First-principles data

MACE-MPA-0 (machine-learned potential) gives CaNbO3 [R3c] an average volume per atom of 12.8 Å^3/atom.

PBEsol gives CdSnZn₂Te₄ [I-4, #82] (+1.5% uniaxial deformation along [001], cell otherwise fixed) (remark: without LO-TO splitting) a maximum zone-center phonon frequency (no LO-TO splitting) of 173 cm^-1.

r2SCAN gives δ′-NbN (remark: without LO-TO splitting) a maximum zone-center phonon frequency (no LO-TO splitting) of 664 cm^-1.

optB88-vdW gives BaSrICl3 [R3m] a theoretical bandgap energy of 4.62 eV.

optB88-vdW predicts that Hf₃MoSi₂ [P2/m, #10] (remark: doubtful: the average over energy may be far from the value at the Fermi level itself, and can even change the other way) has an average DOS within approximately ±0.4 eV of the Fermi level of 0.570 states/eV per atom.

DSH gives NaAuBaTeSe [P2] a theoretical bandgap energy of 3.26 eV.

LDA predicts that SrCaCuGa [Amm2] (on the lattice of SrCaPdGa) has an average DOS within approximately ±0.2 eV of the Fermi level of 0.792 states/eV per atom and an average band velocity magnitude at EF of 3.795 10⁵ m/s.

PBEsol gives Cd₂Zn₂S₃Te [P3m1, #156] an average volume per atom of 23.9 Å^3/atom.

HSE06 predicts that Ga₅Si [P-62m, #189] (same cell size and shape as Al₅Si) has a theoretical bandgap energy of 0.00 eV.

rev-vdW-DF2 gives SnZrSe₄ [I-4, #82] a frequency of the lowest Γ-point optical mode (negative values denote imaginary frequencies) of 41.60 cm^-1.

LDA predicts that Li2HfCl6 [R-3] has a heat of formation of -2.06 eV per atom.

In experiments on Ba2BiTaO6 (R-3), the band gap is 3.2 eV (film, 40 nm, optical absorption). HSEsol predicts that monoclinic Ba₂BiTaO₆ (uniaxial strain ε = -2% along [001]) has a theoretical Eg (direct) of 3.465 eV.

PBEsol+D3(BJ) gives Si₇C [P-4m2, #115] (P = 15 GPa) an average DOS within approximately ±0.2 eV of the Fermi level of 0.076 states/eV per atom.

rev-vdW-DF2 gives In₆LuScO₂ [Fm-3m, #225] (same cell size and shape as Y₆LuScO₂) an average DOS within approximately ±0.2 eV of the Fermi level of 0.795 states/eV per atom.

LAK gives pyrite-type MgO₂ ((001) in-plane biaxial strain of -4.5%, no out-of-plane cell relaxation) a strain energy Es of 51.60 meV per atom and an avg. in-plane stress (+ = tension) of -20.69 GPa.

DD-RSH-CAM gives KNbO₃ [Amm2, #38] (+1.2% (001) biaxial strain) a theoretical Eg (direct) of 5.364 eV.

PET-OMAD-S (machine-learned potential) predicts that Ir₄RhAl₅ [P4/m, #83] has a c44 of 127.7 GPa, a Hill-averaged Poisson ratio of 0.284, a longitudinal acoustic velocity (polycrystalline average) of 5.410 km s⁻¹, a transverse sound velocity vt of the polycrystalline aggregate of 2.972 km s⁻¹ and a ΘD (elastic) of 416.3 K.

MEAM (force field) predicts that Nb₅Fe [P4/mmm, #123] (+1.6% (001) biaxial strain) has an average volume per atom of 17.0 Å^3/atom.

LDA gives Y₆InGa₂P₃ [C2/m, #12] an average DOS within approximately ±0.4 eV of the Fermi level of 0.492 states/eV per atom.

LDA (VWN) gives TiPt₂Ag [I4/mmm, #139] an average DOS within approximately ±0.2 eV of the Fermi level of 0.449 states/eV per atom and an average band velocity magnitude at EF of 4.708 10⁵ m/s.

PBE0 gives PbInFeF₆ [P3m1, #156] (remark: doubtful: the cell is unstable against strain in DFT) a c11 of 46.37 GPa, a c12 of 20.46 GPa, a c13 of 2.56 GPa, a c33 of 24.40 GPa and a c44 of -41.04 GPa.

r2SCAN+D3(BJ) gives CaI2 [R-3m] an average volume per atom of 40.8 Å^3/atom.

r2SCAN-L gives GeSi₄C [Cm, #8] an average DOS within approximately ±0.4 eV of the Fermi level of 0.095 states/eV per atom.

evGW@r2SCAN gives Sr₃Ti₂SnO₉ [P-3m1, #164] (uniaxial strain ε = -3.6% along [11-20]) a theoretical Eg (direct) of 5.546 eV.

N12 gives MgAc2O4 [I4/mmm] a heat of formation of -3.10 eV per atom.

Experimentally, unstrained GeO2 (rutile, P42/mnm) has a band gap of 4.68 eV (10 K, optical absorption). PBEsol gives rutile GeO₂ (uniaxial strain ε = -2% along [001]) a theoretical Eg (direct) of 1.792 eV.

HSE06 predicts that MoW₂RuCN [Imm2, #44] has a theoretical bandgap energy of 0.00 eV.

HSE06 predicts that YCuC₂ [Amm2, #38] has a theoretical bandgap energy of 0.00 eV.

HSEsol predicts that B2 CoAl has an average DOS within approximately ±0.2 eV of the Fermi level of 0.194 states/eV per atom and an average band velocity magnitude at EF of 3.732 10⁵ m/s.

r2SCAN predicts that Pb₅CdSe₃Te₃ [P3m1, #156] has an electron effective mass of 0.19 m_e.

In experiments on MgTe (P63mc), the volume is 33.00 Å³/atom (diffraction). rSCAN gives MgTe [F-43m] an average volume per atom of 33.7 Å^3/atom.

r2SCAN predicts that NbMo2Al [Ama2] (on the lattice of WMo2Al) has an average DOS within approximately ±0.2 eV of the Fermi level of 0.618 states/eV per atom.